According to r²SCAN, Cd4SSe2Te (space group P-4m2) (at 6 GPa) has an average volume per atom of 27 A^3/atom.
According to PET-MAD-S 1.6 (machine-learned potential), Cd4Hg2Se2TeS3 (space group C2) (at 6 GPa) has an average volume per atom of 26 A^3/atom.
At the r²SCAN level, elpasolite YLiCs₂Br₆ shows an average volume per atom of 34 A^3/atom.
According to BEEF-vdW, Ti₂HfSe₆ (space group P3̄1m) has an average volume per atom of 25 A^3/atom.
At the GGA-PBEsol level, CsK2InCl6 (space group R3) (-1% biaxial strain in the (0001) plane) shows an average volume per atom of 34 A^3/atom.
According to r²SCAN, Al₂B₃N₅ (space group I4̄m2) (4 GPa) has an average volume per atom of 7 A^3/atom.
According to PET-MAD-S 1.6+D3(BJ) (machine-learned potential), ZnAl2Se4 (space group I-42m) (-2% biaxial strain in the (110) plane) has an average volume per atom of 23 A^3/atom. Experimentally, unstrained ZnAl2Se4 (I-4) has a volume of 23.58 Å³/atom (diffraction).
According to rev-vdW-DF2, PdIn (space group P6₃/mmc) has an average volume per atom of 21 A^3/atom.